Computed values

compound & space group & case & functional & remark & result & experiment \\
\hline
Ba2Sb2O5 & No. 14 & - & WC & doubtful: it includes the strain energy of another functional's geometry & formation energy -2.09 eV per atom & - \\
CaCl2 & No. 225 & - & DFT (PBE) & - & volume 25.6 Å³ per atom & CaCl2 (Pnnm): volume 28.09 Å³/atom (diffraction) \\
Mo2S3Se & No. 164 & +2% biaxial strain in the (0001) plane & PBE+D3(BJ) & - & strain normal to the (0001) plane -0.685 % & - \\
NbWMo2S8 & No. 156 & +0.75% biaxial strain in the (0001) plane & PBE+D3(BJ) & - & strain normal to the (0001) plane -0.212 % & - \\
InGaSe2 & No. 164 & -2.4% biaxial strain in the (0001) plane & PBE+D3(BJ) & - & lattice constant a 3.800 Å; lattice constant c 16.63 Å; density 5.470 g/cm³; mean distance to the nearest neighbour 2.550 Å; shortest distance from Ga to its first shell of neighbours 2.489 Å; longest distance from Ga to its first shell of neighbours 2.618 Å & - \\
Mn2SSe & P4mm & - & PBE+D3(BJ) & - & density of states within about 0.2 eV of the Fermi level 0.547 states/eV per atom; mean Fermi velocity 2.823 10⁵ m/s; spin polarisation near the Fermi level 4.25 %; largest spin moment on one atom 1.457 μB & - \\
CoAl2Cu & No. 187 & - & DFT (PBE) & - & density 5.614 g/cm³; mean distance to the nearest neighbour 2.504 Å; lattice constant a 2.743 Å; lattice constant c 8.010 Å; mean distance from the Al site to its 12 nearest neighbours 2.648 Å & - \\
PtSiCSn & No. 156 & on the lattice of PbSiCSn & rVV10 & doubtful: a control may not isolate what it is meant to, or may not be quite as described & density of states within about 0.4 eV of the Fermi level 0.405 states/eV per atom & - \\
CaZn2PSb & P2/m & on the lattice of CaZn2PAs & DFT (PBEsol) & - & density of states within about 0.2 eV of the Fermi level 0.310 states/eV per atom & - \\
Sn2GeTe3 & No. 164 & -1% biaxial strain in the (0001) plane & MS2 & - & volume 28.8 Å³ per atom & - \\
Pb3Zn2S3Se2 & No. 8 & - & mBJ & - & hole mass (harmonic mean over directions) 0.982 m_e & - \\
YMoSe3 & No. 156 & +1.5% uniaxial strain along [11-20] & PBE+D3(BJ) & - & volume 25.8 Å³ per atom & - \\
FeCO3 & R-3c & at 5 GPa & MACE-MPA-0 (machine-learned potential) & without LO-TO splitting & highest zone-center phonon frequency 1320 cm⁻¹ & - \\
LiAu2N & No. 123 & - & MACE-MPA-0 (machine-learned potential) & without LO-TO splitting & highest zone-center phonon frequency 564 cm⁻¹ & - \\
La2Ag2Zr3O10 & No. 139 & - & DFT-LDA & doubtful & hole mass (harmonic mean over directions) 2.116 m_e & - \\
In2PAs & No. 115 & -2% biaxial strain in the (100) plane & GFN1-xTB (tight binding) & - & volume 26.7 Å³ per atom & - \\